First-principles data

We ran HSE12 on a (11-20) slab of rhombohedral HgSnBi2 intermetallic in R-3m, #166 (4.4-Å-thick slab) (remark: doubtful: it includes the strain energy of another functional's geometry) and found that its surface energy is 0.19 J/m2.
We ran BEEF-vdW on a (110) slab of tetragonal NbRu3Co2Al4 intermetallic in P4mm, #99 (8.5-Å-thick slab) and found that its work function is 4.80 eV.
When orthorhombic silver indium hafnium sulfide AgInHfS3(010) in Cmcm, #63 (15.0-Å-thick slab) is calculated with PET-OMat-S (machine-learned potential), the surface energy is 0.18 J/m2.
When a neutral Ge-on-Te antisite (site 4 of 4) in Ge7SSe2Te4 in Cm (42-atom cell, from the pure elements) is calculated with DFT (LDA) (remark: doubtful: it includes the strain energy of another functional's geometry), the formation energy is 1.66 eV.
We ran DFT-PBEsol on FeAl in Pm-3m and found that its density of states within about 0.4 eV of the Fermi level is 1.161 states/eV per atom, its spin polarisation near the Fermi level is -57.92 % and its largest spin moment on one atom is 0.706 μB. Experimentally, it has an ordered moment of 0 μB (for Fe).
When tetragonal LaYIn6 intermetallic in P4/mmm, #123 is calculated with DFT-r2SCAN, the lattice constant a is 4.694 Å and the lattice constant c is 9.387 Å.
When In6NSbP2As2 in Cm is calculated with AM05 (remark: doubtful: it includes the strain energy of another functional's geometry), the energy of mixing from In6NP3As2 and In6NSb3As2 in the Cm structure is 15.96 meV/atom.
We ran DFT-r2SCAN on substitutional selenium on the bismuth site in hexagonal Li2Ba2SbBi in P-6m2, #187 (on 1 of 4 sublattice sites) and found that its lattice constant a is 4.912 Å, its lattice constant c is 9.194 Å, its mean distance from the doped site to its 3 nearest neighbours is 2.729 Å and its change in volume per atom is -2.584 %.
We ran r²SCAN+rVV10 on monoclinic scandium thallium sulfide ScTl5S4 in C2/m, #12 and found that its lattice constant a is 17.68 Å, its lattice constant b is 3.895 Å, its lattice constant c is 8.261 Å, its density is 7.340 g/cm³, its mean distance to the nearest neighbour is 2.748 Å and its β of the conventional cell is 108.1 °.
When the (010) surface of ZrO2 in C2/m (10.4 Å film) is calculated with HISS+SOC, the electron affinity is 1.64 eV. Measurements on ZrO2 (phase not stated) find an electron affinity of 2.5 eV.
When tetragonal barium cobalt nitride BaCo2N2(101) in I4/mcm, #140 (5.0-Å-thick slab) is calculated with DFT-PBEsol (remark: doubtful), the density of states within about 0.2 eV of the Fermi level is 0.670 states/eV per atom.
We ran DFT-PBEsol on substitutional gold on the nickel site (next to 3 Fe and 9 Ni) in rhombohedral FeNi4 intermetallic in R-3m, #166 (on 1 of 28 sublattice sites) and found that its substitution energy is 0.65 eV.
We ran DFT-r2SCAN on a neutral vacant sulfur site (6-fold site) in hexagonal sodium niobium vanadium sulfide Na2NbVS4 in P-6m2, #187 (relative to the pure elements, supercell of 32 atoms) and found that its formation energy is 4.13 eV.
We ran DFT-r2SCAN on orthorhombic molybdenum aluminum germanide MoAlGe in Fmm2, #42 and found that its volume is 15.0 Å³/atom.
When a neutral cobalt-on-yttrium antisite in monoclinic yttrium cobalt fluoride YCoF5 in C2/c, #15 (supercell size: 28 atoms) is calculated with DFT-HSE06, the theoretical widest gap near the Fermi level is 2.636 eV, the theoretical gap between filled and empty levels is 0.226 eV, the net spin moment of the cell is 16 μB and the largest spin moment on one atom is 3.054 μB.
We ran DFT-PBEsol on a neutral vacant cobalt site (4-fold site) in cubic zirconium cobalt germanide Zr4Co7Ge6 in Im-3m, #229 (supercell size: 34 atoms) and found that its density of states within about 0.4 eV of the Fermi level is 0.583 states/eV per atom.